Task: estimate the HSE06 result for monoclinic Zn3PbTeSe3 (Pm, monoclinic).
Answer: computed smallest direct gap 2.331 eV

Q: What does PBEsol+DMFT give for trigonal FeRuBaO6 (P312, trigonal)?
A: The largest lasting moment of a d shell in the paramagnet is 2.833 μB and the largest instantaneous moment of a d shell is 3.091 μB.

Q: What does r2SCAN give for tetragonal GaRu3Ti2 (P4/mmm, tetragonal)?
A: The energy of formation is -0.74 eV/atom.

Task: estimate the mBJ result for Ir4As4Se3S (R3).
Answer: mean electron mass 0.89 m_e

Q: What does OFR2 give for tetragonal Al5AgPd4 (P4/mmm, tetragonal)?
A: The density of states within about 0.2 eV of the Fermi level is 0.291 states/eV per atom.

Q: What does r2SCAN give for La3Y3InGa2Ge3 (C2) (+1.5% biaxial strain in the (001) plane)?
A: The longest distance from Ge to its first shell of neighbours is 2.810 Å and the strain normal to the (001) plane is -0.781 %.

Task: estimate the DD-RSH-CAM result for triclinic ordered Cs0.25Rb0.75HSe (P1, triclinic).
Answer: computed smallest direct gap 5.211 eV

Q: What does r2SCAN give for SrPd2Pt2Ag (Imm2)?
A: The volume is 18.5 Å³/atom.

Task: estimate the LDA result for tetragonal Ca2SiTe4 (I-42m, tetragonal).
Answer: mean electron mass 0.58 m_e

Task: estimate the r2SCAN+rVV10+SOC result for monoclinic Sn5SrTe6 (C2/m, monoclinic).
Answer: energy of formation -0.53 eV/atom

Q: What does HSE06 give for Cs2AlBr5 (P4/mmm)?
A: The energy of formation is -1.66 eV/atom.

Q: What does SevenNet-0+D3(BJ) (machine-learned potential) give for cubic Ba2AsTaO6 (Fm-3m, cubic)?
A: The bulk modulus is 158 GPa.

Task: estimate the PBEsol result for monoclinic ZnAg2SiSSe3 (Cm, monoclinic) (under biaxial strain of -0.8% in the (100) plane).
Answer: lowest optical phonon at the zone centre (negative if imaginary) 38.04 cm⁻¹

Task: estimate the HSE12s result for tetragonal Ir2TiY (P4/mmm, tetragonal).
Answer: volume 17.0 Å³/atom

Q: What does PBEsol give for monoclinic Ni2La2Ca (P2/m, monoclinic)?
A: The density of states within about 0.4 eV of the Fermi level is 0.887 states/eV per atom.

Q: What does PBEsol+SOC give for orthorhombic Zn3Al3V2 (C222, orthorhombic) (remark: doubtful: the cell and its end members may not have kept one structure)?
A: The energy of mixing from VAl3 and VZn3 in the I4/mmm structure is -2.370 meV/atom.

Task: estimate the HSE06 result for monoclinic CdPbSrO2ICl (Cm, monoclinic).
Answer: computed band gap 3.74 eV

Q: What does AM05 give for η-manganese(II) nitride (under biaxial strain of +1.5% in the (001) plane)?
A: The density of states within about 0.4 eV of the Fermi level is 0.488 states/eV per atom and the largest spin moment on one atom is 3.240 μB.
Experimentally, unstrained Mn3N2 (I4/mmm) has an ordered moment of 3.4 μB (for Mn, 11 K, neutron powder diffraction).

Task: estimate the PBEsol result for orthorhombic Ca4TeSeF4 (Cmmm, orthorhombic) (ε_biax = +3% in the (001) plane, all other strains zero).
Answer: lowest optical phonon at the zone centre (negative if imaginary) 45.17 cm⁻¹

Task: estimate the r2SCAN result for hexagonal Sn2Al3RuZr3 (P-62m, hexagonal).
Answer: volume 19.5 Å³/atom

Q: What does r2SCAN+D3(BJ) give for cinnabar (mercury sulfide) (remark: without LO-TO splitting)?
A: The top optical phonon is 341 cm-1.
As measured, HgS (P3221) has a highest zone-centre phonon of 347.6 cm⁻¹ (cinnabar, powder, Raman spectroscopy).

Q: What does HSE06 give for rhombohedral Pd4Mo (R-3m, rhombohedral) (under biaxial strain of +1.5% in the (0001) plane)?
A: The volume is 15.2 Å³/atom.

Task: estimate the r2SCAN+D3(BJ) result for Lu2Sc2S4BrCl3 (Fmm2).
Answer: volume 24.8 Å³/atom

Task: estimate the r2SCAN+SOC result for monoclinic Ir2TaTi (Pm, monoclinic).
Answer: volume 15.7 Å³/atom